Calculated properties

[PBEsol] SnSi5C6 in P3m1, -1.6% biaxial strain in the (0001) plane (remark: without LO-TO splitting): highest optical phonon frequency at Γ = 938 1/cm
[r2SCAN] orthorhombic RbO2Cl in Cmcm, (001) biaxial strain, ε∥ = +1%, ε⊥ = 0 (remark: without LO-TO splitting): highest optical phonon frequency at Γ = 828 1/cm
[HSE06] orthorhombic Cu2Nb in Immm (remark: without LO-TO splitting): highest optical phonon frequency at Γ = 223 1/cm
[Stillinger-Weber (force field)] tetragonal ordered ZnS0.5Se0.5 in I-42d (remark: without LO-TO splitting): highest optical phonon frequency at Γ = 444 1/cm
[r2SCAN] InNbO4 in I-4m2 (remark: without LO-TO splitting): highest optical phonon frequency at Γ = 663 1/cm; vs expt.: InNbO4 (P2/c): highest zone-centre phonon 817 cm⁻¹ (powder, Raman spectroscopy)
[rVV10] γ-InSe in R3m, -2% [1-100] uniaxial strain (remark: without LO-TO splitting): highest optical phonon frequency at Γ = 214 1/cm; vs expt.: unstrained InSe (γ (3R), R3m): highest zone-centre phonon 225 cm⁻¹ (single crystal, A1 nonpolar mode, Raman scattering)
[PBEsol] trigonal CuSrLiF6 in P312, +0.75% [1-100] uniaxial strain (remark: without LO-TO splitting): highest optical phonon frequency at Γ = 495 1/cm
[r2SCAN+D4] tetragonal ordered In0.2Ga0.8P in I-4m2 (remark: without LO-TO splitting): highest optical phonon frequency at Γ = 386 1/cm
[PBEsol] tetragonal HgAu2GeTe4 in I-42m, -0.5% [100] uniaxial strain (remark: without LO-TO splitting): highest optical phonon frequency at Γ = 202 1/cm
[PBEsol] hexagonal PbCdSSe in P-6m2 (remark: without LO-TO splitting): highest optical phonon frequency at Γ = 230 1/cm
[PBEsol] rhombohedral ZnCu3Y2 in R-3m (remark: without LO-TO splitting): highest optical phonon frequency at Γ = 208 1/cm
[r2SCAN] tetragonal AgNi3Co2 in P4/mmm, biaxial ε∥ = +0.75%, (001) plane (remark: without LO-TO splitting): highest optical phonon frequency at Γ = 271 1/cm